{"compound": "Ta2 V3", "space_group": "Fmmm, #69", "system": "at 4 GPa", "method": "SevenNet-0 (machine-learned potential)", "remark": "without LO-TO splitting", "highest zone-center phonon frequency [cm⁻¹]": 265}
{"compound": "Al1 Ir2 Nb1 Sr1", "space_group": "I-4m2, #119", "method": "DFT-PBEsol", "remark": "without LO-TO splitting", "highest zone-center phonon frequency [cm⁻¹]": 309}
{"compound": "Br1 Cl1 H1 Na1", "space_group": "Cm, #8", "system": "+0.75% biaxial strain in the (100) plane", "method": "DFT-PBEsol", "remark": "doubtful: two programs disagree under PBEsol; without LO-TO splitting", "highest zone-center phonon frequency [cm⁻¹]": 1193}
{"compound": "Al1 S1", "space_group": "P63/mmc, #194", "system": "at 1.5 GPa", "method": "DFT (LDA)", "remark": "without LO-TO splitting", "highest zone-center phonon frequency [cm⁻¹]": 516}
{"compound": "CuAu-type CuGaSe2", "method": "DFT (LDA)", "remark": "without LO-TO splitting", "highest zone-center phonon frequency [cm⁻¹]": 265, "measured": "CuGaSe2 (chalcopyrite, I-42d): highest zone-centre phonon = 273 cm⁻¹ (single crystal, E mode, Raman)"}
{"compound": "delafossite AgAlO2", "space_group": "R-3m, #166", "system": "at 6 GPa", "method": "DFT-PBEsol", "remark": "without LO-TO splitting", "highest zone-center phonon frequency [cm⁻¹]": 724, "measured": "AgAlO2 (3-layer polytype, R-3m) at ambient pressure: highest zone-centre phonon = 711 cm⁻¹ (powder, Raman)"}
{"compound": "RbNaCdTe2", "space_group": "I-4m2", "method": "SevenNet-0+D3(BJ) (machine-learned potential)", "remark": "without LO-TO splitting", "highest zone-center phonon frequency [cm⁻¹]": 174}
{"compound": "Ga1 S1", "space_group": "C2/m, #12", "method": "PET-MAD-S 1.6+D3(BJ) (machine-learned potential)", "remark": "without LO-TO splitting", "highest zone-center phonon frequency [cm⁻¹]": 386, "measured": "Ga1 S1 (β, P63/mmc): highest zone-centre phonon = 360.6 cm⁻¹ (single crystal, 298 K, A1g, highest Raman-active mode, Raman scattering)"}
{"compound": "Sc2CH2", "space_group": "P-3m1, #164", "method": "HSE06+D3(BJ)", "remark": "without LO-TO splitting", "highest zone-center phonon frequency [cm⁻¹]": 1247}
{"compound": "CaLaRu2Sn2", "space_group": "P4mm", "system": "+1.5% biaxial strain in the (001) plane", "method": "DFT-PBEsol", "remark": "without LO-TO splitting", "highest zone-center phonon frequency [cm⁻¹]": 209}
{"compound": "As1 Te2 Y3", "space_group": "P-3m1, #164", "method": "DFT-r2SCAN", "remark": "without LO-TO splitting", "highest zone-center phonon frequency [cm⁻¹]": 207}
{"compound": "Ag2 Ga3 Ta1", "space_group": "P4mm, #99", "system": "on the lattice of TaAg2Al3", "method": "DFT-HSE06", "remark": "without LO-TO splitting", "highest zone-center phonon frequency [cm⁻¹]": 210}
{"compound": "Sn4SSeTe2", "space_group": "R-3m", "system": "at 3 GPa", "method": "DFT (LDA)", "remark": "without LO-TO splitting", "highest zone-center phonon frequency [cm⁻¹]": 206}
{"compound": "Ba1 Cu2 S2 Se2 Sn1", "space_group": "C2, #5", "method": "DFT-PBEsol", "remark": "without LO-TO splitting", "highest zone-center phonon frequency [cm⁻¹]": 342}
{"compound": "C3 Si2 Ti1", "space_group": "P63mc, #186", "system": "+3% uniaxial strain along [0001]", "method": "DFT-r2SCAN", "remark": "without LO-TO splitting", "highest zone-center phonon frequency [cm⁻¹]": 830}
{"compound": "Ba3 O4 Pt1", "space_group": "I4/mmm, #139", "method": "optB88-vdW", "remark": "without LO-TO splitting", "highest zone-center phonon frequency [cm⁻¹]": 602}
{"compound": "Ag2H6As2IBr", "space_group": "Pm", "method": "DFT-PBEsol", "remark": "without LO-TO splitting", "highest zone-center phonon frequency [cm⁻¹]": 2164}
{"compound": "BaS2", "space_group": "I4/mmm", "method": "DFT-PBEsol", "remark": "without LO-TO splitting", "highest zone-center phonon frequency [cm⁻¹]": 501, "measured": "BaS2 (C2/c): highest zone-centre phonon = 474 cm⁻¹ (nanostructure, Raman)"}
{"compound": "Al2 As3 Ga1", "space_group": "Imm2, #44", "system": "at 4 GPa", "method": "DFT-r2SCAN", "remark": "without LO-TO splitting", "highest zone-center phonon frequency [cm⁻¹]": 385}
{"compound": "ZrSi3CGe3", "space_group": "Pmm2", "method": "DFT-HSE06", "remark": "without LO-TO splitting", "highest zone-center phonon frequency [cm⁻¹]": 706}
{"compound": "Ag2 In1 O4", "space_group": "I41/a, #88", "method": "DFT-PBEsol", "remark": "without LO-TO splitting", "highest zone-center phonon frequency [cm⁻¹]": 554}
{"compound": "As2 In5 N1 P2", "space_group": "R3m, #160", "system": "at 2 GPa", "method": "GFN1-xTB (tight binding)", "remark": "without LO-TO splitting", "highest zone-center phonon frequency [cm⁻¹]": 454}
{"compound": "Pt1 Ru1 Sc1 Zr1", "space_group": "F-43m, #216", "system": "+2% biaxial strain in the (001) plane", "method": "DFT-r2SCAN", "remark": "without LO-TO splitting", "highest zone-center phonon frequency [cm⁻¹]": 267}
{"compound": "As2 Ga3 In1 P2", "space_group": "P3m1, #156", "system": "at 2 GPa", "method": "DFT-HSE06", "remark": "without LO-TO splitting", "highest zone-center phonon frequency [cm⁻¹]": 384}